DFT results

* 2H beta-CuCNS, Ti substituting for Cu (Ti_Cu), substituted fraction x = 1/8: TASK computed largest energy gap near the Fermi level 0.839 eV, computed ε(lowest unoccupied) − ε(highest occupied) 0.640 eV [experimental value: undoped CuCNS (P63mc): band gap 3.6 eV]
* Al₆C₃N₂ (#166): HSE computed largest energy gap near the Fermi level 0.440 eV, computed ε(lowest unoccupied) − ε(highest occupied) 0.440 eV
* 2H-tungsten ditelluride: HSE computed largest energy gap near the Fermi level 1.231 eV, computed ε(lowest unoccupied) − ε(highest occupied) 1.231 eV [experimental value: WTe2 (1T', 6-layer polytype): band gap 0.06 eV (quantum spin Hall monolayer on bilayer graphene/6H-SiC, scanning tunneling spectroscopy)]
* Cd2HgSe2Te (Cm): sX-LDA computed largest energy gap near the Fermi level 0.547 eV, computed ε(lowest unoccupied) − ε(highest occupied) 0.547 eV
* HfSn₃S₆Se₂ (#12): DSH computed largest energy gap near the Fermi level 1.470 eV, computed ε(lowest unoccupied) − ε(highest occupied) 1.470 eV
* Li2AgTlCl6 (R3): PBEsol+D3 computed largest energy gap near the Fermi level 2.651 eV, computed ε(lowest unoccupied) − ε(highest occupied) 1.269 eV
* wurtzite-stannite MgCu₂SiS₄, Pb substituting for Si (Pb_Si), substituted fraction x = 1/4: GGA-PBEsol (remark: doubtful) computed largest energy gap near the Fermi level 1.122 eV [experimental value: undoped MgCu2SiS4 (Pmn21): optical gap 3.2 eV (at an unstated temperature, by diffuse reflectance)]
* NaBrF₂ (#194), I substituting for Br (I_Br), substituted fraction x = 1/8: HSE computed largest energy gap near the Fermi level 2.429 eV, computed ε(lowest unoccupied) − ε(highest occupied) 2.429 eV
* CrAlF₆ (#148), neutral Al vacancy defect (Vac_Al), simulation box of 32 atoms: r²SCAN computed largest energy gap near the Fermi level 1.347 eV, computed ε(lowest unoccupied) − ε(highest occupied) 0.691 eV
* LiLaPtSn (#216), Ir substituting for Pt (Ir_Pt), substituted fraction x = 1/8: HSE computed largest energy gap near the Fermi level 0.895 eV, computed ε(lowest unoccupied) − ε(highest occupied) 0.000 eV
* Li2ZnSnSe4 (Pc), Pb substituting for Li (site 1 of 2), 1 in 8: vdW-DF computed largest energy gap near the Fermi level 1.067 eV, computed ε(lowest unoccupied) − ε(highest occupied) 0.000 eV [experimental value: undoped Li2ZnSnSe4 (monoclinic, Pc): band gap 1.87 eV]
* HfTi₂GeO₈ (#6): DD-RSH-CAM computed largest energy gap near the Fermi level 6.561 eV, computed ε(lowest unoccupied) − ε(highest occupied) 6.561 eV